## YZr4N5 in I4/m
r²SCAN results
volume: 12 Å³/atom

## Rb2PtTe2 in Immm
r2SCAN+rVV10 results
density: 6.01 g/cm³
energy above competing phases: -53 meV/atom
cohesive energy: 3.50 eV/atom

## Ti27BC27 in P3m1, no spin
r²SCAN results
volume: 10 Å³/atom

## Ti5NbC3 in C2/m, no. 12, nonmagnetic calculation
r²SCAN results
volume: 13 Å³/atom

## SrCu3Ru4O12 in Im-3, (310) surface
r²SCAN results
surface energy: 1.5 J/m2

## Ga3O3(PO4) in R3m, no. 160
HSE results
volume: 11 Å³/atom
expt.: volume = 11.06 Å³/atom (293 K, diffraction)

## BaRu2B2 in I4/mmm, (001) surface, sites: 1
RPA, on RPBE's structures results
adsorption energy of H in the RPA: -0.11 eV

## La3SbO in Pm-3m
r2SCAN+rVV10 results
formation energy: -1.8 eV/atom

## FeBe8Ge3Si4P16 in I-4, no. 82
r²SCAN results
density: 2.91 g/cm³
energy above competing phases: 58 meV/atom
cohesive energy: 4.08 eV/atom
states at Fermi level: 0.06 per eV per atom

## MgHf4N5 in C2/m, no. 12
r²SCAN results
formation energy: -1.8 eV/atom

## Ba7La16Cu4Pt4VO40 in C2, no. 5
r2SCAN+U results
formation energy: -2.9 eV/atom

## La3Ni3Si in C2/m, no. 12
r²SCAN results
net magnetic moment: 0.0 μB/atom

## ZnInGaO4 (indium gallium zinc oxide) in Cm, no. 8
r²SCAN results
net magnetic moment: 0.0 μB/atom

## Co5Al6 in P-3m1, no. 164
r²SCAN results
formation energy: -0.4 eV/atom

## Ag2Al2Se3S in C2, no. 5
QSGW with the vertex results
band gap by QSGW with the vertex: 3.07 eV
least direct gap by QSGW with the vertex: 3.07 eV

## Ba2CdAs2 in Cmc2_1, no. 36
r²SCAN results
formation energy: -1.2 eV/atom